1. ordered W0.5Mo0.5Se1.25Te0.75 in P3m1, #156, uniaxial strain ε = -2% along [11-20]: rev-vdW-DF2 lattice constant a 3.381 Å, lattice constant c 27.00 Å, density 8.411 g/cm³, mean distance to the nearest neighbour 2.586 Å, shortest distance from Te to its first shell of neighbours 2.708 Å, longest distance from Te to its first shell of neighbours 2.727 Å
2. PdTaNbS6 (palladium tantalum niobium sulfide), freestanding sheet, uniaxial Δa/a0 = +1.5%, with a the shortest lattice vector: DFT (PBE) transverse strain in the plane -0.216 %
3. GaGe2SbTe5 in P3m1, #156: r²SCAN+rVV10 density of states within about 0.2 eV of the Fermi level 0.252 states/eV per atom
4. FePt2Ni5 in P4/mmm, -1.5% biaxial strain in the (001) plane: DFT (PBEsol) lattice constant a 5.032 Å, lattice constant c 3.672 Å, density 13.21 g/cm³, mean distance to the nearest neighbour 2.512 Å, shortest distance from Ni to its first shell of neighbours 2.507 Å, longest distance from Ni to its first shell of neighbours 2.561 Å
5. Ge5SSeTe3 in Cm, +3% uniaxial strain along [010], other dimensions held: DFT (PBE) electron effective mass 0.24 electron masses
6. ordered CsPbCl1.5Br1.5 in P-4m2, #115, external pressure of 1 GPa: PBE+D3(BJ) electron effective mass 0.22 electron masses
7. Fe-Sn compound FeSn2 in Fmmm, #69, uniaxial strain ε = -1% along [001]: DFT (PBEsol) density of states within about 0.4 eV of the Fermi level 0.548 states/eV per atom, largest spin moment on one atom 1.632 μB, energy relative to the unstrained cell 1.127 meV/atom, uniaxial stress, positive in tension -1.969 GPa; vs experiment: unstrained FeSn2 (I4/mcm): ordered moment 1.7 μB (for Fe, at 5 K)
8. LaAlO3 (lanthanum aluminum oxide) in Imma, #74, external pressure of 4 GPa: DFT (PBEsol) volume 10.6 Å³ per atom; vs experiment: LaAlO3 (Pm-3m) at ambient pressure: volume 11.11 Å³/atom (diffraction)
9. MnO (manganese oxide) in R-3m, #166: DFT (PBE) hole mass (harmonic mean over directions) 0.745 m_e, largest spin moment on one atom 4.628 μB; vs experiment: ordered moment 4.7 μB (NaCl type, rhombohedrally distorted, for Mn)
10. VTaO4 in Cmc21: revTPSS theoretical band gap 0.90 eV
11. Cd2HgSTe2 in Imm2, #44, uniaxial strain ε = +0.8% along [001]: DFT (PBEsol) energy relative to the unstrained cell 0.131 meV/atom, uniaxial stress, positive in tension 0.189 GPa
12. MnCo7 in P4/mmm: DFT (PBE) magnetic moment 1.92 μB per atom